Simulation summary

FeO (space group P4_2/mmc, no. 131) | HSE06 | volume per atom: 12.1 Å^3/atom; vs expt.: FeO (R-3m): volume = 10.04 Å³/atom (12 K, diffraction)
alpha-NaVO3 (space group C2/c, no. 15) | r2SCAN+rVV10 | volume per atom: 13.4 Å^3/atom; vs expt.: NaVO3 (Cc): volume = 13.74 Å³/atom (diffraction)
Pt(CN)2 (space group Cmmm, no. 65) | r²SCAN | volume per atom: 17.9 Å^3/atom
CaCu3Fe4O12 (space group Im-3, no. 204) | r²SCAN | volume per atom: 9.5 Å^3/atom
Mn4FeRu (space group Cmmm) | r²SCAN | volume per atom: 13.4 Å^3/atom
HfMn2Rh3 (space group P-3m1, no. 164) | r²SCAN | volume per atom: 15.1 Å^3/atom
CsLuF4 (space group C222_1, no. 20) | r²SCAN | volume per atom: 17.5 Å^3/atom
Pb2GeSiO6 (space group R-3, no. 148) | r2SCAN+rVV10 | volume per atom: 14.6 Å^3/atom
KNbF6 (space group R-3, no. 148) | GGA-PBE | volume per atom: 24.4 Å^3/atom; vs expt.: KNbF6 (P-4c2): volume = 16.85 Å³/atom (diffraction)
Bi3Sb (space group Pnma, no. 62) | r2SCAN+D4 | volume per atom: 34.3 Å^3/atom
TmPtP (space group P-6m2, no. 187) | r²SCAN | volume per atom: 18.4 Å^3/atom
BaSrTaMoO6 (space group P4/nmm, no. 129) | r²SCAN | volume per atom: 13.4 Å^3/atom